When Co6Al5Ga3 (Pm) is calculated with LDA, the theoretical VBM–CBM gap is 0.00 eV.
We ran HSE06 on the GaFeZr4(110) surface (P4/mcc) (13.7 Å film) and found that its theoretical VBM–CBM gap is 0.00 eV.
We ran LDA on In6P4SbAs (C222) and found that its theoretical VBM–CBM gap is 0.00 eV.
We ran HSE06 on Ir5MoTi4 (P4/mmm) and found that its theoretical VBM–CBM gap is 0.00 eV.
When a film with its surfaces parallel to the (010) planes of GaNaK2As2 (about 7 Å thick) is calculated with PBEsol+D3(BJ), the theoretical VBM–CBM gap is 0.82 eV.
When the FeRuLaP2(100) surface (I-4m2) (3.9 Å film) is calculated with PBEsol+SOC, the theoretical VBM–CBM gap is 0.00 eV.
We ran r²SCAN+rVV10 on InSc2AlN4 (P2/m) and found that its theoretical VBM–CBM gap is 1.79 eV.
Experimentally, UPS (P4/nmm) has a band gap of 0 eV (metallic, no gap). We ran LDA+SOC on UPS (P4/nmm) and found that its theoretical VBM–CBM gap is 0.00 eV.
When a sheet of Ti3VTe8 (R-3m) (1 layer) is calculated with HSE06+D3(BJ), the theoretical VBM–CBM gap is 0.00 eV.
We ran LDA on the (11-20) surface of YScCSe (R3m) (5.4 Å film) and found that its theoretical VBM–CBM gap is 0.64 eV.
We ran HSE06 on the TlNa2PO4(100) surface (I-42m) (11.2 Å film) and found that its theoretical VBM–CBM gap is 3.60 eV.
When the (100) surface of FePd2Ni5 (I4/mmm) (9.1 Å film) is calculated with HSE06, the theoretical VBM–CBM gap is 0.00 eV.
We ran HISS on Sn2Pd4Ca3 (C2/m) and found that its theoretical VBM–CBM gap is 0.00 eV.
We ran r2SCAN on the (100) surface of LaRuGe3 (I4mm) (4.4 Å film) and found that its theoretical VBM–CBM gap is 0.00 eV.
When the Ir2YP2(100) surface (P4/nmm) (8.2 Å film) is calculated with HISS, the theoretical VBM–CBM gap is 0.00 eV.
We ran r²SCAN+rVV10 on Mo4S2TeSe5 (Pm) and found that its theoretical VBM–CBM gap is 0.86 eV.
We ran r2SCAN on AgPdSc2 (P4/mmm) and found that its theoretical VBM–CBM gap is 0.00 eV.
When a (010) film of TaPt2Si3 (about 9 Å thick (on the ordered crystal's own axes), with Hf for the outermost Ta) is calculated with HSE06, the theoretical VBM–CBM gap is 0.00 eV.
When Mg2Ge2P3Sb (C2) is calculated with HSE06, the theoretical VBM–CBM gap is 1.64 eV.
We ran HSE06 on the BiInMg2(100) surface (Pmmn) (8.0 Å film) and found that its theoretical VBM–CBM gap is 0.00 eV.
We ran r2SCAN on AgTeCl6 (Fm-3m) and found that its theoretical VBM–CBM gap is 0.00 eV.
When bulk Ti0.625Mo0.375 (alloy, bcc, Im-3m) is measured, the band gap is 0 eV (a metal, no gap). We ran vdW-DF3-opt2 on the Mo3Ti5(110) surface (P4/mmm) (11.2 Å film) and found that its theoretical VBM–CBM gap is 0.00 eV.
When the Co5Fe(010) surface (Cmmm) (10.5 Å film) is calculated with HSE06, the theoretical VBM–CBM gap is 0.00 eV.
When VKH2Cl2 (P4/mmm) is calculated with PBEsol, the theoretical VBM–CBM gap is 0.00 eV.
We ran HISS on the Ni2LiSi(110) surface (Fm-3m) (7.7 Å film) and found that its theoretical VBM–CBM gap is 0.00 eV.
We ran vdW-DF2 on CoSb2O3Br2 (P-1) (remark: not the ground state) and found that its theoretical VBM–CBM gap is 0.72 eV.
When the YSrO(110) surface (C2/m) (7.8 Å film) is calculated with r²SCAN+D3(BJ)-ATM, the theoretical VBM–CBM gap is 0.00 eV.
When the (110) surface of HfNiGe (F-43m) (8.2 Å film) is calculated with HSE03, the theoretical VBM–CBM gap is 0.21 eV.
When MnBaP2Se8 (P-3) is calculated with HISS (remark: doubtful: the gap is so narrow that the bands may be crossed or inverted), the theoretical VBM–CBM gap is 0.10 eV.
When ScZrS3 (P-6c2) is calculated with PBEsol, the theoretical VBM–CBM gap is 0.00 eV.
When the VInSe2(11-20) surface (P-6m2) (6.6 Å film) is calculated with HSE06, the theoretical VBM–CBM gap is 0.00 eV.
We ran vdW-DF-C09 on GaCuAu4 (Cmmm) and found that its theoretical VBM–CBM gap is 0.00 eV.